DFT results

Te2Se in C2, (100) surface, 14.4 Å film
functional: HSE03
IP: 4.9 eV

CuAu-ordered AlInAs2 in P-4m2
functional: PBE0
remark: doubtful: it includes the strain energy of another functional's geometry
energy relative to the composition-weighted average of InAs and AlAs in their F-43m forms: 13.16 meV/atom

Ta2Nb2SSe7 in Cm, free-standing 2D crystal, thickness 1 layer
functional: GGA-PBEsol
remark: doubtful
work function Φ: 4.8 eV

TaReS2Te2 in Imm2, (110) facet, thickness t = 10.2 Å
functional: GGA-PBE
DOS within ~0.2 eV of E_F: 0.464 states/eV per atom

wurtzite GaN in P63mc
functional: SevenNet-0 (machine-learned potential)
E_form: -0.5 eV atom⁻¹
experiment: formation enthalpy -130 kJ/mol (a quantity whose measured values have been debated)

C15 ZrMo2 in Fd-3m
functional: WC
DOS within ~0.4 eV of E_F: 0.644 states/eV per atom

LiPd, (11-20) film, about 10 Å thick, with Ag for the outermost Li
functional: GGA-PBE
work function Φ: 4.4 eV

skippenite (Bi2Se2Te) in R-3m
functional: PBE+D3(BJ)
electron effective mass: 0.12 m_0